Simulation summary

| Compound | Symmetry | Case | Functional | V/N [Å³/atom] | lab value |
|---|---|---|---|---|---|
| trigonal Cd3SSe2 | P3m1, #156 | - | DFT (PBE) | 28.5 | - |
| trigonal ordered W0.5Mo0.5Al5 | P312, #149 | - | r2SCAN meta-GGA | 15.1 | - |
| hexagonal C6Ni | P6/mmm, #191 | - | DFT (PBEsol) | 8.2 | - |
| hexagonal HfSeTe | P-6m2, #187 | - | PBE+D3(BJ) | 26.4 | - |
| orthorhombic GeO8SiSn2 | Pmmm, #47 | +0.5% isotropic strain within the (001) plane | AM05 | 10.9 | - |
| TaNi2 | I4/mmm | - | DFT (PBE) | 13.2 | volume = 13.23 Å³/atom (diffraction) |
| FeB4 | Pnnm | - | SCAN | 7.1 | volume = 7.28 Å³/atom (diffraction) |
| ScNbO4 | P-4m2 | - | DFT (PBEsol) | 10.4 | - |
| hexagonal Al6CuIr | P-6m2, #187 | 6 GPa | DFT (PBE) | 14.9 | - |
| monoclinic ordered Zr0.5Ti0.5O2 | Pc, #7 | uniaxially strained by +0.75% along [100] | DFT (PBEsol) | 10.9 | - |
| Pb4SnS3Se2 | I4mm | +0.5% uniaxial strain along [100] | r2SCAN meta-GGA | 27.6 | - |
| rhombohedral HgSTeZn | R3m, #160 | - | PET-OMat-S (machine-learned potential) | 28.2 | - |